First-principles data

Calculations on perovskite lanthanum rhodate with GGA-PBEsol yield a formation energy of -2.20 eV per atom.

With revPBE+D3, we obtain for ZnB12O14(OH)10 in P21/c a volume of 9.0 Å³ per atom. In experiments on it, the volume is 8.94 Å³/atom (296 K, diffraction).

With HSE06, we obtain for orthorhombic Ag2Nb(S2)(P2S6) in Pnma a calculated band gap of 2.69 eV.

With PBE0, we obtain for Tl2CdSnSe4 in I-42m (on the r2SCAN+rVV10 structure) a calculated least direct gap of 1.72 eV. Experimentally, it has a band gap of 1.39 eV (optical).